First-principles data

the ScCoH3 (100) surface [Cmcm] (3.4 Å film) was studied in PBEsol+SOC, where its calculated Eg equals 0.26 eV.
Within r2SCAN+rVV10, Ca2ScIn3O8 [Cm] is found to have a calculated Eg of 3.05 eV.
The (001) surface of Ti2Te [I4/mmm] (13.1 Å film) was studied in HSE06, where its calculated Eg equals 0.00 eV.
Within TASK, an isolated sheet of TiAsS4 [P2/m] (1 layer) is found to have a calculated Eg of 0.00 eV.
the BaAuGa2 (11-20) surface [R-3m] (8.8 Å film) was studied in PBEsol, where its calculated Eg equals 0.00 eV.
Within r²SCAN, the Mn3B2 (101) surface [P4/mbm] (5.1 Å film) is found to have a calculated Eg of 0.00 eV.
Within HISS, NaMnSi2O6 [C2/c] is found to have a calculated Eg of 4.07 eV.
the Ta2NbRu3 (110) surface [P4/mmm] (8.6 Å film) was studied in r²SCAN, where its calculated Eg equals 0.00 eV.
Within HSE06, GeO2 [Ibam] is found to have a calculated Eg of 5.24 eV. In the lab, GeO2 (rutile, P42/mnm) shows a band gap of 4.68 eV (10 K, optical absorption).
Within PBEsol, SrSeO3 (strontium selenite) [P2_1/m] is found to have a calculated Eg of 3.60 eV.
Within LDA, RbK2Nb3O9 [P3m1] is found to have a calculated Eg of 2.57 eV.
Within r²SCAN, the (100) surface of LuCo2Ge2 [I4/mmm] (7.7 Å film) is found to have a calculated Eg of 0.00 eV.
Within PBEsol, CdIrSn2 [Cmcm] is found to have a calculated Eg of 0.00 eV.
Within r2SCAN0, GaInSbAs [P1] is found to have a calculated Eg of 0.93 eV.
SrMnSb2 [P4/nmm] was studied in HSE06 (remark: not the ground state), where its calculated Eg equals 0.00 eV.
The (110) surface of CoNi2B [Cmcm] (5.2 Å film) was studied in HSE06, where its calculated Eg equals 0.00 eV.
Within WC, ZnIn2SnN4 [Pmm2] is found to have a calculated Eg of 0.00 eV.
Within HSE06, Ba3Y4O9 [R3] is found to have a calculated Eg of 4.87 eV. In experiments on it, the band gap is 5.59 eV (powder, diffuse reflectance).
Within HISS, SrCuInS3 [P2_1/m] is found to have a calculated Eg of 2.16 eV.
the GeSiC2 (100) surface [Ama2] (7.9 Å film) was studied in r2SCAN+SOC, where its calculated Eg equals 0.19 eV.
the PdAu4Ag3 (100) surface [I4/mmm] (6.1 Å film) was studied in r2SCAN+SOC, where its calculated Eg equals 0.00 eV.
Within HSE12s, Sc5PtIn4 [P4/mmm] is found to have a calculated Eg of 0.00 eV.
Within HSE06, the (110) surface of Au5AgZn4 [P4/mmm] (6.4 Å film) is found to have a calculated Eg of 0.00 eV.
the VSnS4 (110) surface [Imma] (9.8 Å film) was studied in r²SCAN, where its calculated Eg equals 0.00 eV.
Within r²SCAN, HfZr3Co4Ni4Zn4 [P-43m] is found to have a calculated Eg of 0.00 eV.
Within PBEsol, MnFe3Co3 [R3m] is found to have a calculated Eg of 0.00 eV.
the Pd4Te (110) surface [P-42_1c] (15.2 Å film) was studied in HSE06, where its calculated Eg equals 0.00 eV.
MgAg3Ga3 [R-3] was studied in PBEsol, where its calculated Eg equals 0.00 eV.
Within HISS, the CsGdTe4 (100) surface [P4/nbm] (10.2 Å film) is found to have a calculated Eg of 1.66 eV.
the TaNi4Ga (100) surface [C2/m] (6.4 Å film) was studied in HSE06, where its calculated Eg equals 0.00 eV.
Within HISS, the SrAg2GaSi (100) surface [I4mm] (4.4 Å film) is found to have a calculated Eg of 0.00 eV.
Sc2ZrO [P6_3/mmc] was studied in HSE06, where its calculated Eg equals 0.00 eV.